Calculated properties

1. Pt3NiSi4 (space group Pm): r²SCAN calculated bandgap energy 0.00 eV
2. Cs2AgScCl6 (space group Fm-3m): optB88-vdW volume 28.6 A^3/atom
3. Sn2Si4C5Ge (space group Cm), strained +6.75% in shear between [010] and [100]: r²SCAN average nearest-neighbor distance 1.959 Å, shortest C–X distance (X in the first shell) 1.853 Å, maximum distance from C to its first-shell neighbors 2.023 Å
4. PbSnO3 (lead metastannate) (space group Pm-3m), same cell size and shape as PbTiO3: PBE (remark: without LO-TO splitting) highest optical phonon frequency at Γ 809 cm-1
5. Zr3Se4Te2, freestanding sheet: rev-vdW-DF2 calculated bandgap energy 0.00 eV
6. Si3GeN4SeO (space group P1): PBEsol unit-cell edge length a 4.894 Å, b-axis lattice constant 5.532 Å, lattice parameter c 5.558 Å, ρ 3.916 g/cm^3, average nearest-neighbor distance 1.770 Å
7. TaGe (space group I-4m2): LAK DOS near EF (about ±0.2 eV) 0.507 states/eV per atom, Fermi-surface average of vF 6.944 10⁵ m/s
8. ordered Cd0.5Zn0.5Te (space group Pmn21), biaxially strained by +2% in the (001) plane: PBE strain-induced change in total energy 5.735 meV per atom, ⟨σ∥⟩ (tension positive) 1.464 GPa
9. GaScO3 (space group R32), on the lattice of GaAlO3: LDA calculated bandgap energy 4.66 eV
10. GaBAsP (space group R3m), uniaxial [1-100] strain of -0.75%: rev-vdW-DF2 lowest zone-center optical phonon frequency (negative if imaginary) 97.68 cm-1
11. Ta3SeI7 (space group P63mc), at 8 GPa: PBE0@PBE calculated bandgap energy 1.79 eV
12. trigonal Te (space group P3121), +1.5% uniaxial strain along [11-20]: MACE-MPA-0+D3(BJ) (machine-learned potential) (remark: doubtful: it relaxed to a cell whose proportions differ from the given one's by over 8%) volume 30.9 A^3/atom; vs experimental value: unstrained Te (P3121): volume = 33.94 Å³/atom (diffraction)
13. Fe3Co4 (space group R-3m): r²SCAN (remark: doubtful: it includes the strain energy of another functional's geometry) enthalpy of formation 0.59 eV/atom
14. Hf4CN2 (space group Cmme), -1.6% biaxial strain in the (001) plane: SevenNet-0 (machine-learned potential) strain-induced change in total energy 7.030 meV per atom, ⟨σ∥⟩ (tension positive) -5.206 GPa
15. Mo2Ga3 (space group P4/m), same cell size and shape as Ta2Ga3: PBEsol DOS near EF (about ±0.2 eV) 0.844 states/eV per atom
16. Al2Se2Te (space group R3m): r2SCAN+rVV10 DOS near EF (about ±0.2 eV) 0.187 states/eV per atom
17. ZrSSe (space group Imma): PBE volume 25.3 A^3/atom
18. Al (aluminum): PBEsol ρ 2.760 g/cm^3, unit-cell edge length a 4.019 Å; vs experimental value: density = 2.7 g/cm³ (fcc), a = 4.049 Å (298 K)
19. GaInBAs3 (space group P63mc): PBE+D3(BJ) DOS near EF (about ±0.4 eV) 0.401 states/eV per atom
20. As3N5 (space group Imm2), biaxially strained by -2.4% in the (100) plane: PBEsol hole effective mass mh* harmonically averaged over directions 1.304 m₀, strain-induced change in total energy 7.243 meV per atom, ⟨σ∥⟩ (tension positive) -4.304 GPa
21. La2CoNiSe6 (space group R-3): PBE volume 21.6 A^3/atom
22. TiSi2TaC4 (space group P3m1), biaxially strained by -1.6% in the (11-20) plane: BLYP DOS near EF (about ±0.2 eV) 0.283 states/eV per atom
23. ordered In0.2Ga0.8P0.6Sb0.4 (space group Cm): PBEsol volume 24.2 A^3/atom
24. ordered Hg0.8Zn0.2Se (space group R3m), biaxially strained by +1% in the (0001) plane: LAK calculated bandgap energy 0.00 eV